First-principles data

formula, space group, system, theory, remark, computed band-gap energy [eV], experiment
CaSO4, "F-43m, no. 216", "uniaxially strained by +2% along [111], zero transverse strain", HSE06, -, 6.49, -
cubic SrTiO3, "Pm-3m, no. 221", -2% [001] uniaxial strain, GW (G0W0@LDA), -, 3.37, "unstrained SrTiO3 (cubic perovskite, Pm-3m): band gap 3.2 eV"
TaW2MoS8, Pmm2, -, LDA, -, 0.00, -
AlTaO4, "C2/m, no. 12", -2.25% [010] uniaxial strain, HSE06@PBE, -, 6.12, -
ErSb, "Fm-3m, no. 225", at the lattice parameters of ErAs, PBEsol, -, 0.00, -
InGa3S4, "P3m1, no. 156", at the lattice parameters of InGa3Se4, HSE06@PBE, -, 1.35, -
Na4B2O5, "C2/c, no. 15", "biaxial ε_∥ = -1%, (100) plane", PBE, -, 3.76, -
SnO2, "P3_221, no. 154", -, HSE06, -, 3.41, "SnO2 (tetragonal, P42/mnm): band gap 3.6 eV"
ZrAgTeSe, "R3m, no. 160", 4 GPa, BLYP, -, 0.00, -
CuPt-ordered In2PAs, R3m, +2% biaxial strain in the (0001) plane, GW (G0W0@PBEsol), doubtful: the gap is so narrow that the bands may be crossed or inverted, 0.05, -
Ga2PAs, "P3m1, no. 156", "(0001)-plane biaxial strain: +4.5%, cell clamped out of plane", HSE06@PBE, -, 0.92, "unstrained Ga2PAs (alloy, F-43m): band gap 2.0 eV (300 K)"
SiGe, "R-3m, no. 166", "biaxial ε_∥ = -1%, (0001) plane", HSE06, -, 0.94, "Si0.5Ge0.5 (alloy, amorphous): optical gap 1.45 eV (film, hydrogenated a-Si,Ge:H, about 50 at.% Ge, glow discharge, Tauc plot)"